Calculated properties

According to DFT-PBEsol, Sr2AlO3H in I4mm (-1.5% biaxial strain in the (110) plane) has a calculated VBM–CBM gap of 3.83 eV.

According to r2SCAN-L, ZrSn2Se4Te2 in P3m1 ((0001) in-plane biaxial strain of +1.5%) has a calculated VBM–CBM gap of 0.00 eV.

At the HSE06+D3 level, ScHBrI in P63mc (same cell size and shape as YHBrI) shows a calculated VBM–CBM gap of 3.19 eV.

According to DFT-HSE06, Si7C in Amm2 ((010) in-plane biaxial strain of -3%) has a calculated VBM–CBM gap of 0.00 eV.

At the DFT-r2SCAN level, Al5N2PAs2 in Cm shows a calculated VBM–CBM gap of 1.03 eV.

According to r2SCAN+SOC, the Hf-Ti-Au compound HfTiAu in P4/nmm has a calculated VBM–CBM gap of 0.00 eV.

According to r2SCAN+D4, Mg4SSe2Te in P-4m2 has a calculated VBM–CBM gap of 2.61 eV.

At the HSE06+D3 level, H2As2ZrO6 in P-3m1 (remark: doubtful: two programs disagree under rVV10) shows a calculated VBM–CBM gap of 6.06 eV.

At the ωB97X level, the cesium lithium zinc selenide CsLiZnSe2 in I-4m2 shows a calculated VBM–CBM gap of 7.32 eV.

According to DFT-HSE06, the Fe-Zn-Cd compound Fe9Zn2Cd in Cmmm has a calculated VBM–CBM gap of 0.00 eV.

According to mBEEF, Sr2ZnSe2F2 in P-4m2 (same cell size and shape as Sr2ZnTe2F2) has a calculated VBM–CBM gap of 2.10 eV.

At the PBEsol+SOC level, NiGa2Se4 in I-42m shows a calculated VBM–CBM gap of 0.00 eV.

At the HISS level, Cu3SeF2 in Immm (same cell size and shape as Ag3SeF2) (remark: doubtful: it relaxed to a cell whose proportions differ from the given one's by over 8%) shows a calculated VBM–CBM gap of 0.00 eV.

At the evGW0@PBEsol level, the sodium aluminum lead oxide NaAlPb2O6 in R3 shows a calculated VBM–CBM gap of 1.63 eV.

Measurements on unstrained LaAlO3 (R-3c) find a band gap of 5.6 eV (single crystal, optical measurement). At the rSCAN level, rhombohedral LaAlO3 in R-3c (uniaxial strain ∥ [0001]: -0.8%) shows a calculated VBM–CBM gap of 4.40 eV.

As measured, unstrained SnS (Pnma) has a band gap of 1.1 eV. At the B1WC level, alpha-SnS in Pnma ((010)-plane biaxial strain: -3.6%, cell clamped out of plane) shows a calculated VBM–CBM gap of 1.27 eV.

At the HISS+SOC level, the magnesium mercury zinc sulfide MgHgZnS3 in Imm2 shows a calculated VBM–CBM gap of 2.70 eV.

According to OFR2, the titanium carbide Ti4C in Pm-3m has a calculated VBM–CBM gap of 0.00 eV.

According to DFT-r2SCAN, YAgOSe in P4/nmm (same cell size and shape as LaAgOSe) has a calculated VBM–CBM gap of 1.23 eV.

At the DFT-HSE06 level, AgCuGa2Se2Te2 in C2 shows a calculated VBM–CBM gap of 1.18 eV.

At the DFT-HSE06 level, Cs2N3I in P4/mbm shows a calculated VBM–CBM gap of 5.26 eV.

At the AM05 level, the lithium lutetium telluride LiLuTe2 in P-3m1 shows a calculated VBM–CBM gap of 0.83 eV.

According to HISS, Sn2GePb5 in Pm has a calculated VBM–CBM gap of 0.00 eV.

At the MN15-L level, the magnesium selenide MgSe2 in R-3m ((0001) in-plane biaxial strain of +1.2%) shows a calculated VBM–CBM gap of 1.11 eV.

According to DFT-HSE06, the hafnium thorium iodide HfThI8 in I-4m2 has a calculated VBM–CBM gap of 2.36 eV.

According to DFT-HSE06, the vanadium oxide VO in R-3m has a calculated VBM–CBM gap of 0.00 eV.

At the evGW@r2SCAN level, the gold aluminum sulfide AuAlS2 in Pccm shows a calculated VBM–CBM gap of 2.29 eV.

At the r2SCAN+D3(BJ) level, In2SeS in Cm (+2% uniaxial strain along [010]) (remark: doubtful: two programs disagree under rev-vdW-DF2) shows a calculated VBM–CBM gap of 1.43 eV.

According to DFT-HSE06, Rb2PtSe2 in Immm (+1.2% biaxial strain in the (100) plane) has a calculated VBM–CBM gap of 2.02 eV.

At the SG4 level, FrK2F3 in P-3m1 (+2.4% uniaxial strain along [0001]) shows a calculated VBM–CBM gap of 5.24 eV.

According to DFT-HSE06, Ba2ZnO2I2 in C2/m has a calculated VBM–CBM gap of 4.70 eV.

At the DFT-HSE06 level, Li2SnSTe2 in P3m1 shows a calculated VBM–CBM gap of 0.00 eV.